Computed values

[r2SCAN+rVV10] Au1 Ga1 Na4 (I4/mcm, #140): theoretical density = 3.91 g/cc, ΔE vs. competing phases = 97 meV per atom, cohesive energy (E_coh) = 1.98 eV atom⁻¹, N(E_F) = 0.36 per eV per atom
[GGA-PBE] Ga1 Hg3 Ti5 (P6_3/mcm, #193): theoretical density = 9.25 g/cc, cohesive energy (E_coh) = 3.37 eV atom⁻¹, N(E_F) = 1.37 per eV per atom
[r²SCAN] Fe5 Se6 (C222, #21): maximum magnetic moment on an individual atom = 3.33 μB, J_s = 0.18 T, lowest energy among non-FM spin configurations, referenced to FM = -420 meV per magnetic atom
[GGA-PBE] Cu2 Y1 (P6/mmm, #191): V/N = 19 Å³ per atom; vs experimental value: Cu2 Y1 (Imma): volume 18.07 Å³/atom (diffraction)
[r²SCAN] Co4 Fe7 Si5 (P-43m, #215): formation energy per atom = -0.3 eV atom⁻¹
[GGA-PBE] FeSi-type PdGa: theoretical density = 9.58 g/cc, ΔE vs. competing phases = -77 meV per atom, cohesive energy (E_coh) = 3.82 eV atom⁻¹, N(E_F) = 0.28 per eV per atom
[r2SCAN+rVV10] LiH5TeO6 (P1): V/N = 8 Å³ per atom
[r²SCAN] NaOsO3 (Im-3): theoretical density = 7.92 g/cc, ΔE vs. competing phases = 12 meV per atom, cohesive energy (E_coh) = 4.97 eV atom⁻¹
[RPBE against the same mixture] B8 Hg6 O15 (P2/c, #13), compare: mixture: RPBE energy relative to the mixture of competing phases = -6 meV per atom
[r²SCAN] Zr2NiS (P21/m): V/N = 16 Å³ per atom
[r2SCAN+rVV10] F2 Hg1 Tl1 (P4/nmm, #129): theoretical density = 9.69 g/cc, ΔE vs. competing phases = 7 meV per atom, cohesive energy (E_coh) = 2.84 eV atom⁻¹
[r2SCAN+rVV10] Br1 C3 Hf2 Ta3 (P-3m1, #164): theoretical bandgap energy = 0.0 eV
[GGA-PBE] TbPtIn (P-62m): bulk modulus = 100 GPa
[r2SCAN+rVV10] Br4 O4 Pb1 U2 (C2/m, #12): bulk modulus = 34 GPa
[DD-r2SCANH with spin-orbit coupling] Li1 O4 Rb1 W1 (Cc, #9): theoretical bandgap energy = 8.7 eV
[GGA-PBE] Ba1 Bi1 Cs1 (F-43m, #216): formation energy per atom = -0.6 eV atom⁻¹